Simulation summary

Ni2Mn3O8 (space group C2/m) by PET-OMat, harmonic (on a structure that the potential relaxed and DFT didn't) -> lowest Γ-point optical phonon frequency from a machine-learned potential (negative if imaginary) 172 cm-1, highest zone-centre mode wavenumber from an ML force field neglecting LO/TO splitting 663 cm-1, lowest phonon frequency at cell-doubling wavevectors from a machine-learning potential (negative if imaginary) 63 cm-1, largest imaginary phonon frequency from a machine-learning potential (given as negative, 0 if none) 0 cm-1, highest phonon wavenumber calculated with a machine-learning force field 689 cm-1, mean phonon frequency ⟨ω⟩ (MLIP) 393 cm-1
Ba4Fe3O7 (space group Immm), element: Fe by PET-OMat, harmonic (on a structure that the potential relaxed and DFT didn't) -> lowest Γ-point optical phonon frequency from a machine-learned potential (negative if imaginary) 49 cm-1, highest zone-centre mode wavenumber from an ML force field neglecting LO/TO splitting 473 cm-1, lowest phonon frequency at cell-doubling wavevectors from a machine-learning potential (negative if imaginary) 25 cm-1, largest imaginary phonon frequency from a machine-learning potential (given as negative, 0 if none) 0 cm-1, highest phonon wavenumber calculated with a machine-learning force field 500 cm-1, mean phonon frequency ⟨ω⟩ (MLIP) 217 cm-1
Cs2RbIrCl6 (space group Cmmm), element: Rb by PET-MAD, harmonic (on a structure that the potential relaxed and DFT didn't) -> lowest Γ-point optical phonon frequency from a machine-learned potential (negative if imaginary) -55 cm-1, highest zone-centre mode wavenumber from an ML force field neglecting LO/TO splitting 340 cm-1, lowest phonon frequency at cell-doubling wavevectors from a machine-learning potential (negative if imaginary) -55 cm-1, largest imaginary phonon frequency from a machine-learning potential (given as negative, 0 if none) -55 cm-1, highest phonon wavenumber calculated with a machine-learning force field 341 cm-1
NaCuSnSe2 (space group P4/nmm), element: Cu by a learned potential, harmonic, on a structure that the potential relaxed and DFT didn't -> lowest Γ-point optical phonon frequency from a machine-learned potential (negative if imaginary) -36 cm-1, highest zone-centre mode wavenumber from an ML force field neglecting LO/TO splitting 206 cm-1, lowest phonon frequency at cell-doubling wavevectors from a machine-learning potential (negative if imaginary) -32 cm-1, largest imaginary phonon frequency from a machine-learning potential (given as negative, 0 if none) -36 cm-1, highest phonon wavenumber calculated with a machine-learning force field 215 cm-1
PrAcI6 (space group P-6) by PET-OMat, harmonic (on a structure that the potential relaxed and DFT didn't) -> lowest Γ-point optical phonon frequency from a machine-learned potential (negative if imaginary) 45 cm-1, highest zone-centre mode wavenumber from an ML force field neglecting LO/TO splitting 107 cm-1, lowest phonon frequency at cell-doubling wavevectors from a machine-learning potential (negative if imaginary) 18 cm-1, largest imaginary phonon frequency from a machine-learning potential (given as negative, 0 if none) 0 cm-1, highest phonon wavenumber calculated with a machine-learning force field 136 cm-1, mean phonon frequency ⟨ω⟩ (MLIP) 75 cm-1
Tl3Sb4O12 (space group R-3) by PET-MAD, harmonic (on a structure that the potential relaxed and DFT didn't) -> lowest Γ-point optical phonon frequency from a machine-learned potential (negative if imaginary) 36 cm-1, highest zone-centre mode wavenumber from an ML force field neglecting LO/TO splitting 641 cm-1, lowest phonon frequency at cell-doubling wavevectors from a machine-learning potential (negative if imaginary) 12 cm-1, largest imaginary phonon frequency from a machine-learning potential (given as negative, 0 if none) 0 cm-1, highest phonon wavenumber calculated with a machine-learning force field 650 cm-1, mean phonon frequency ⟨ω⟩ (MLIP) 335 cm-1
Ba3InO4Cl (space group P-43m) by a learned potential, harmonic, on a structure that the potential relaxed and DFT didn't -> lowest Γ-point optical phonon frequency from a machine-learned potential (negative if imaginary) 68 cm-1, highest zone-centre mode wavenumber from an ML force field neglecting LO/TO splitting 552 cm-1, lowest phonon frequency at cell-doubling wavevectors from a machine-learning potential (negative if imaginary) -12 cm-1, largest imaginary phonon frequency from a machine-learning potential (given as negative, 0 if none) -12 cm-1, highest phonon wavenumber calculated with a machine-learning force field 553 cm-1
Tl3Co4F13 (space group I4/mmm) by PET-OMat, harmonic (on a structure that the potential relaxed and DFT didn't) -> lowest Γ-point optical phonon frequency from a machine-learned potential (negative if imaginary) 28 cm-1, highest zone-centre mode wavenumber from an ML force field neglecting LO/TO splitting 704 cm-1, lowest phonon frequency at cell-doubling wavevectors from a machine-learning potential (negative if imaginary) 13 cm-1, largest imaginary phonon frequency from a machine-learning potential (given as negative, 0 if none) 0 cm-1, highest phonon wavenumber calculated with a machine-learning force field 704 cm-1, mean phonon frequency ⟨ω⟩ (MLIP) 197 cm-1
NiAs-type BaO (space group P63/mmc) by a learned potential, harmonic, on a structure that the potential relaxed and DFT didn't -> lowest Γ-point optical phonon frequency from a machine-learned potential (negative if imaginary) 84 cm-1, highest zone-centre mode wavenumber from an ML force field neglecting LO/TO splitting 440 cm-1, lowest phonon frequency at cell-doubling wavevectors from a machine-learning potential (negative if imaginary) 52 cm-1, largest imaginary phonon frequency from a machine-learning potential (given as negative, 0 if none) 0 cm-1, highest phonon wavenumber calculated with a machine-learning force field 443 cm-1, mean phonon frequency ⟨ω⟩ (MLIP) 184 cm-1; vs expt.: BaO (Fm-3m): highest zone-centre phonon = 146 cm⁻¹ (infrared TO mode)
BaNi2GeP (space group Pnma) by PET-MAD, harmonic (on a structure that the potential relaxed and DFT didn't) -> lowest Γ-point optical phonon frequency from a machine-learned potential (negative if imaginary) 43 cm-1, highest zone-centre mode wavenumber from an ML force field neglecting LO/TO splitting 391 cm-1, lowest phonon frequency at cell-doubling wavevectors from a machine-learning potential (negative if imaginary) 25 cm-1, largest imaginary phonon frequency from a machine-learning potential (given as negative, 0 if none) 0 cm-1, highest phonon wavenumber calculated with a machine-learning force field 396 cm-1, mean phonon frequency ⟨ω⟩ (MLIP) 182 cm-1
RbNaCu2O4 (space group Cmmm) by a learned potential, harmonic, on a structure that the potential relaxed and DFT didn't -> lowest Γ-point optical phonon frequency from a machine-learned potential (negative if imaginary) 37 cm-1, highest zone-centre mode wavenumber from an ML force field neglecting LO/TO splitting 711 cm-1, lowest phonon frequency at cell-doubling wavevectors from a machine-learning potential (negative if imaginary) 23 cm-1, largest imaginary phonon frequency from a machine-learning potential (given as negative, 0 if none) 0 cm-1, highest phonon wavenumber calculated with a machine-learning force field 743 cm-1, mean phonon frequency ⟨ω⟩ (MLIP) 328 cm-1
Co7Mo9N16 (space group P-3m1) by a learned potential, harmonic, on a structure that the potential relaxed and DFT didn't -> lowest Γ-point optical phonon frequency from a machine-learned potential (negative if imaginary) 88 cm-1, highest zone-centre mode wavenumber from an ML force field neglecting LO/TO splitting 709 cm-1, lowest phonon frequency at cell-doubling wavevectors from a machine-learning potential (negative if imaginary) 50 cm-1, largest imaginary phonon frequency from a machine-learning potential (given as negative, 0 if none) 0 cm-1, highest phonon wavenumber calculated with a machine-learning force field 709 cm-1, mean phonon frequency ⟨ω⟩ (MLIP) 393 cm-1
KBaNbO4 (space group C2/m) by PET-MAD, harmonic (on a structure that the potential relaxed and DFT didn't) -> lowest Γ-point optical phonon frequency from a machine-learned potential (negative if imaginary) 29 cm-1, highest zone-centre mode wavenumber from an ML force field neglecting LO/TO splitting 801 cm-1, lowest phonon frequency at cell-doubling wavevectors from a machine-learning potential (negative if imaginary) -34 cm-1, largest imaginary phonon frequency from a machine-learning potential (given as negative, 0 if none) -34 cm-1, highest phonon wavenumber calculated with a machine-learning force field 806 cm-1
Na2PdO2 (space group Cmc21) by PET-MAD, harmonic (on a structure that the potential relaxed and DFT didn't) -> lowest Γ-point optical phonon frequency from a machine-learned potential (negative if imaginary) -23 cm-1, highest zone-centre mode wavenumber from an ML force field neglecting LO/TO splitting 555 cm-1, lowest phonon frequency at cell-doubling wavevectors from a machine-learning potential (negative if imaginary) -17 cm-1, largest imaginary phonon frequency from a machine-learning potential (given as negative, 0 if none) -23 cm-1, highest phonon wavenumber calculated with a machine-learning force field 599 cm-1
Li5Cr2H13 (space group C2/m) by PET-OMat, harmonic (on a structure that the potential relaxed and DFT didn't) -> lowest Γ-point optical phonon frequency from a machine-learned potential (negative if imaginary) 108 cm-1, highest zone-centre mode wavenumber from an ML force field neglecting LO/TO splitting 1651 cm-1, lowest phonon frequency at cell-doubling wavevectors from a machine-learning potential (negative if imaginary) 63 cm-1, largest imaginary phonon frequency from a machine-learning potential (given as negative, 0 if none) 0 cm-1, highest phonon wavenumber calculated with a machine-learning force field 1651 cm-1, mean phonon frequency ⟨ω⟩ (MLIP) 755 cm-1
FeO (space group R-3m) by a learned potential, harmonic, on a structure that the potential relaxed and DFT didn't -> lowest Γ-point optical phonon frequency from a machine-learned potential (negative if imaginary) 131 cm-1, highest zone-centre mode wavenumber from an ML force field neglecting LO/TO splitting 645 cm-1, lowest phonon frequency at cell-doubling wavevectors from a machine-learning potential (negative if imaginary) 48 cm-1, largest imaginary phonon frequency from a machine-learning potential (given as negative, 0 if none) 0 cm-1, highest phonon wavenumber calculated with a machine-learning force field 660 cm-1, mean phonon frequency ⟨ω⟩ (MLIP) 301 cm-1; vs expt.: FeO (rock salt, Fm-3m): highest zone-centre phonon = 320 cm⁻¹ (inelastic neutron scattering)
Ba3Fe4MoO12 (space group C2) by PET-OMat, harmonic, on a structure that the potential relaxed and DFT didn't -> lowest Γ-point optical phonon frequency from a machine-learned potential (negative if imaginary) 44 cm-1, highest zone-centre mode wavenumber from an ML force field neglecting LO/TO splitting 823 cm-1, lowest phonon frequency at cell-doubling wavevectors from a machine-learning potential (negative if imaginary) 23 cm-1, largest imaginary phonon frequency from a machine-learning potential (given as negative, 0 if none) 0 cm-1, highest phonon wavenumber calculated with a machine-learning force field 825 cm-1, mean phonon frequency ⟨ω⟩ (MLIP) 302 cm-1
Cs3CrO4F (space group I4/mcm) by PET-MAD, harmonic (on a structure that the potential relaxed and DFT didn't) -> lowest Γ-point optical phonon frequency from a machine-learned potential (negative if imaginary) 37 cm-1, highest zone-centre mode wavenumber from an ML force field neglecting LO/TO splitting 891 cm-1, lowest phonon frequency at cell-doubling wavevectors from a machine-learning potential (negative if imaginary) 33 cm-1, largest imaginary phonon frequency from a machine-learning potential (given as negative, 0 if none) 0 cm-1, highest phonon wavenumber calculated with a machine-learning force field 921 cm-1, mean phonon frequency ⟨ω⟩ (MLIP) 258 cm-1
Ba2CoInO5 (space group Imma) by PET-OMat, harmonic, on a structure that the potential relaxed and DFT didn't -> lowest Γ-point optical phonon frequency from a machine-learned potential (negative if imaginary) 46 cm-1, highest zone-centre mode wavenumber from an ML force field neglecting LO/TO splitting 665 cm-1, lowest phonon frequency at cell-doubling wavevectors from a machine-learning potential (negative if imaginary) 35 cm-1, largest imaginary phonon frequency from a machine-learning potential (given as negative, 0 if none) 0 cm-1, highest phonon wavenumber calculated with a machine-learning force field 683 cm-1, mean phonon frequency ⟨ω⟩ (MLIP) 247 cm-1
RbLi6Se3 (space group P-3m1) by PET-MAD, harmonic (on a structure that the potential relaxed and DFT didn't) -> lowest Γ-point optical phonon frequency from a machine-learned potential (negative if imaginary) 10 cm-1, highest zone-centre mode wavenumber from an ML force field neglecting LO/TO splitting 394 cm-1, lowest phonon frequency at cell-doubling wavevectors from a machine-learning potential (negative if imaginary) 5 cm-1, largest imaginary phonon frequency from a machine-learning potential (given as negative, 0 if none) 0 cm-1, highest phonon wavenumber calculated with a machine-learning force field 448 cm-1, mean phonon frequency ⟨ω⟩ (MLIP) 224 cm-1
CsRbSn2I6 (space group Fm-3m), element: Rb by PET-MAD, harmonic (on a structure that the potential relaxed and DFT didn't) -> lowest Γ-point optical phonon frequency from a machine-learned potential (negative if imaginary) -26 cm-1, highest zone-centre mode wavenumber from an ML force field neglecting LO/TO splitting 126 cm-1, lowest phonon frequency at cell-doubling wavevectors from a machine-learning potential (negative if imaginary) -24 cm-1, largest imaginary phonon frequency from a machine-learning potential (given as negative, 0 if none) -26 cm-1, highest phonon wavenumber calculated with a machine-learning force field 155 cm-1
orthorhombic TiNiSi (space group Pnma) by a learned potential, harmonic, on a structure that the potential relaxed and DFT didn't -> lowest Γ-point optical phonon frequency from a machine-learned potential (negative if imaginary) 158 cm-1, highest zone-centre mode wavenumber from an ML force field neglecting LO/TO splitting 433 cm-1, lowest phonon frequency at cell-doubling wavevectors from a machine-learning potential (negative if imaginary) 101 cm-1, largest imaginary phonon frequency from a machine-learning potential (given as negative, 0 if none) 0 cm-1, highest phonon wavenumber calculated with a machine-learning force field 442 cm-1, mean phonon frequency ⟨ω⟩ (MLIP) 271 cm-1
CrBrCl (space group Pmn21) by PET-OMat, harmonic (on a structure that the potential relaxed and DFT didn't) -> lowest Γ-point optical phonon frequency from a machine-learned potential (negative if imaginary) 35 cm-1, highest zone-centre mode wavenumber from an ML force field neglecting LO/TO splitting 304 cm-1, lowest phonon frequency at cell-doubling wavevectors from a machine-learning potential (negative if imaginary) 26 cm-1, largest imaginary phonon frequency from a machine-learning potential (given as negative, 0 if none) 0 cm-1, highest phonon wavenumber calculated with a machine-learning force field 311 cm-1, mean phonon frequency ⟨ω⟩ (MLIP) 143 cm-1
RbYTe2 (space group P63/mmc), element: Rb by a learned potential, harmonic, on a structure that the potential relaxed and DFT didn't -> lowest Γ-point optical phonon frequency from a machine-learned potential (negative if imaginary) 32 cm-1, highest zone-centre mode wavenumber from an ML force field neglecting LO/TO splitting 201 cm-1, lowest phonon frequency at cell-doubling wavevectors from a machine-learning potential (negative if imaginary) 20 cm-1, largest imaginary phonon frequency from a machine-learning potential (given as negative, 0 if none) 0 cm-1, highest phonon wavenumber calculated with a machine-learning force field 201 cm-1, mean phonon frequency ⟨ω⟩ (MLIP) 100 cm-1